{"compound": "VW₂C₂N", "space_group": "No. 38", "method": "DFT (r2SCAN)", "ΔEf [eV/atom]": -0.50}
{"compound": "Sr₂MnSnO₆", "space_group": "No. 87", "system": "(001)-plane biaxial strain: +2.4%", "method": "DFT (r2SCAN)", "largest local spin magnetic moment μ_spin [μ_B]": 2.628, "elastic strain energy [meV/atom]": 13.31, "mean in-plane stress σ∥ (positive = tensile) [GPa]": 7.122}
{"compound": "Sc2SiO5", "space_group": "Cmc21", "method": "DFT (r2SCAN)", "electron band mass [m0]": 1.95}
{"compound": "W8NbMo", "space_group": "P-1", "system": "-4.5% biaxial strain in the (001) plane, other dimensions held", "method": "r2SCAN+SOC", "theoretical E_gap [eV]": 0.00}
{"compound": "ScPtBi", "space_group": "F-43m", "method": "PET-OMAD-S (machine-learned potential)", "Poisson's ratio (Hill)": 0.303, "aggregate compressional wave velocity VP [km/s]": 3.867, "polycrystalline transverse sound velocity [km/s]": 2.056, "elastic-constant Debye temperature TD [K]": 243.1}
{"compound": "Ti₆LiAs₂", "space_group": "No. 189", "method": "hybrid DFT (HSE06)", "wavenumber of the lowest-lying optical phonon at the Brillouin zone centre (negative if imaginary) [cm⁻¹]": 152.9}
{"compound": "SrCaPd₂O₆", "space_group": "No. 38", "method": "DFT (PBEsol)", "ΔEf [eV/atom]": -1.55}
{"compound": "InNbO₄", "space_group": "No. 12", "method": "DFT (r2SCAN)", "volume [Å^3/atom]": 14.3, "experiment": "InNbO4 (P2/c): volume 11.96 Å³/atom (diffraction)"}